compound; space group; functional; result; measured
orthorhombic Mo2C; -; rev-vdW-DF2; formation energy per atom -0.17 eV per atom; formation enthalpy = -52.3 kJ/mol (orthorhombic, 298 K)
LiAl(PO4)(OH); P-1; HSE; calculated band gap 7.93 eV; -
Sr2SnSe5; P2_12_12, orthorhombic; vdW-DF3-opt2; mean atomic volume 26.7 Å^3/atom; volume = 26.99 Å³/atom (293 K, diffraction)
PbCu2O2; C2/c, monoclinic; HSE06, corrected for spin-orbit coupling; calculated minimum direct energy gap 1.81 eV; band gap = 1.7 eV (powder, optical measurement)